Computed values

r²SCAN gives FeLa₂N₅Os (P4/mmm, tetragonal) an average volume per atom of 12.8 Å3/atom.

r2SCAN+U+rVV10 gives Cl₆CuTi (P2, monoclinic) a net magnetization of 0.00 Bohr magnetons per atom.

When NaO4V2 (C2/c) is measured, the volume is 11.58 Å³/atom (293 K, diffraction). r2SCANh predicts that NaO₄V₂ (Pnma, orthorhombic) has an average volume per atom of 10.0 Å3/atom.

r²SCAN gives Nd₂O₂Sb (I4/mmm, tetragonal) (remark: 4f moments left out) a net magnetization of 0.00 Bohr magnetons per atom.